Calculated properties

formula	symmetry	functional	ion-clamped dielectric constant (r²SCAN)	measured
CsAsF6 (cesium hexafluoroarsenate)	F-43m	r2SCAN	1.63	-
ordered MgTe0.25Se0.5S0.25	I-42m	r2SCAN	4.38	-
Ag2Tl2SiS4	Fddd	r2SCAN	6.99	-
Y3CHSe2	P63/mmc	r2SCAN	10.50	-
KCs2P7	Cm	r2SCAN	4.25	-
ZrSiP2N6	C2/c	r2SCAN	5.96	-
CsAs4O6Cl	R3m	r2SCAN	3.28	-
α-lithium amide	-	r2SCAN	2.58	-
beta-GaS	P63/mmc	r2SCAN	5.86	electronic permittivity 7.2 (in the basal plane, at 295 K, by far-infrared transmission, on a single crystal)
Sn2BaAs2	P-3m1	r2SCAN	14.24	-
YI3 (yttrium iodide)	P63/mmc	r2SCAN	3.78	-
SrO (strontium oxide)	P63/mmc	r2SCAN	3.57	SrO (Fm-3m): electronic permittivity 3.31 (square of refractive index)